DFT results

r²SCAN run on 2H-niobium diselenide [P6₃/mmc], +3% [11̄00]/[0001] shear strain finished: density of states N(E) averaged over approximately EF ± 0.2 eV = 0.926 states/eV per atom
LDA run on Co₂YGe₂ [I4/mmm] finished: mean atomic volume = 15.0 Å³ per atom
r²SCAN run on ordered In₀.₇₅Al₀.₂₅P₀.₂₅As₀.₇₅ [R3m], +3% [11̄00] uniaxial strain, lateral dimensions fixed (remark: without LO-TO splitting) finished: top zone-centre optical mode = 355 cm-1
optB88-vdW run on Pb₃SnTe₄ [Pm3̄m] finished: vL (polycrystal) = 3.083 km s⁻¹, S-wave velocity of the polycrystalline material = 1.800 km s⁻¹, ΘD (elastic) = 180.2 K
r²SCAN run on Mg3N2 [P63/mmc], +3% biaxial strain in the (0001) plane (remark: without LO-TO splitting) finished: top zone-centre optical mode = 725 cm-1
WC run on AuMgBa₂ [P4/mmm] finished: density of states N(E) averaged over approximately EF ± 0.2 eV = 1.004 states/eV per atom, ⟨vF⟩ = 4.017 10⁵ m/s
PET-OMAD-S (machine-learned potential) run on Cu₂Be₂Ca₃As₄ [P3̄m1] finished: E_form = -0.72 eV atom⁻¹
mBJ run on VCu₂AuSe₄ [P4̄2m], same cell size and shape as AgCu₂VSe₄ finished: theoretical band-gap energy = 0.93 eV
LDA run on Al₆CuZnBa₂ [R3̄m] finished: density of states N(E) averaged over approximately EF ± 0.2 eV = 0.517 states/eV per atom
r²SCAN+D3(BJ)-ATM run on NbLaSr₂O₆ [Fm3̄m] finished: E_form = -3.18 eV atom⁻¹
evGW0@PBEsol run on PbTi2O5 [Pmmn], at 6 GPa finished: theoretical smallest valence-to-conduction band gap at the same k-point = 4.302 eV
HSE06 run on Mo6Sn2O [P-3m1] (remark: doubtful: it includes the strain energy of another functional's geometry) finished: E_form = 0.04 eV atom⁻¹
PET-MAD-S 1.6+D3(BJ) (machine-learned potential) run on wurtzite magnesium telluride [P6₃mc] finished: mean atomic volume = 33.2 Å³ per atom; vs experimental value: volume 33.00 Å³/atom (diffraction)
r²SCAN run on TiV3 [Cmcm] finished: density of states N(E) averaged over approximately EF ± 0.2 eV = 1.545 states/eV per atom
GGA-PBEsol run on HfGe2 [Cmcm] (remark: without LO-TO splitting) finished: top zone-centre optical mode = 240 cm-1
r²SCAN run on Al₂Cd [Fm3̄m] finished: mean atomic volume = 20.9 Å³ per atom
r²SCAN run on Al₂GaP₃ [Imm2] finished: a-axis lattice constant = 3.867 Å, b = 11.60 Å, lattice parameter c = 5.462 Å, density = 2.937 g/cm³, ⟨dNN⟩ = 2.366 Å, shortest bond length from P to its first coordination sphere = 2.366 Å
SCAN run on BaCaSi4 [C2221] finished: density of states N(E) averaged over approximately EF ± 0.4 eV = 0.169 states/eV per atom
DD-RSH-CAM run on Cd2MgHg2ZnS6 [Cm], -3% biaxial strain in the (001) plane finished: theoretical band-gap energy = 2.27 eV
GGA-PBEsol run on CsHO [Cmc2₁], -3% (001) biaxial strain (remark: without LO-TO splitting) finished: top zone-centre optical mode = 3313 cm-1
r²SCAN run on AgAlSe₂ (silver aluminum selenide) [P3m1], uniaxial [11̄00] strain of -0.75% finished: theoretical smallest valence-to-conduction band gap at the same k-point = 1.573 eV; vs experimental value: unstrained AgAlSe2 (chalcopyrite, I-42d): band gap 2.55 eV
HSE06 run on ordered Hg₀.₂₅Zn₀.₇₅S₀.₆₂₅Se₀.₃₇₅ [P3m1] finished: CBM effective mass = 0.16 m_e
PBEsol+DMFT run on Ti4InSiN2 [P-6m2] finished: theoretical band-gap energy = 0.00 eV
SCAN+rVV10 run on Bi₂Pb₃Te₆ [R3̄m] finished: mean atomic volume = 34.1 Å³ per atom
GGA-PBEsol run on ordered BeCd₀.₅Zn₀.₅Te₂ [P3m1] (remark: without LO-TO splitting) finished: top zone-centre optical mode = 480 cm-1
BEEF-vdW run on Ta₂TiSb [P4₂/mmc] finished: density of states N(E) averaged over approximately EF ± 0.2 eV = 1.144 states/eV per atom
GGA-PBEsol run on AgCoEr [Imma] finished: net magnetization = 1.11 μB/atom
r²SCAN+rVV10 run on ordered MoS₀.₅Te₁.₅ [P3̄m1], -2% (0001) biaxial strain finished: strain perpendicular to the (0001) plane = 1.028 %
MACE-MPA-0 (machine-learned potential) run on Li5PTe [P4/mmm] finished: mean atomic volume = 17.3 Å³ per atom
r²SCAN run on MgHgSn2P4 [I-4] (remark: without LO-TO splitting) finished: top zone-centre optical mode = 365 cm-1
GGA-PBEsol run on ordered Si₀.₅Sn₀.₅ [Cm] finished: lowest q = 0 optical phonon frequency ν_opt (minus sign if imaginary) = 40.36 cm-1
r²SCAN run on Nb₄Ta₃Hf [P4/mmm] finished: mean atomic volume = 18.5 Å³ per atom